First-principles data

- gadolinium orthoniobate (space group C2/c), (110) face, 9.6 Å film: HSEsol theoretical band gap E_g 4.89 eV; vs measured: bulk GdNbO4 (monoclinic fergusonite, C2/c): band gap = 4.93 eV (powder, UV-vis diffuse reflectance)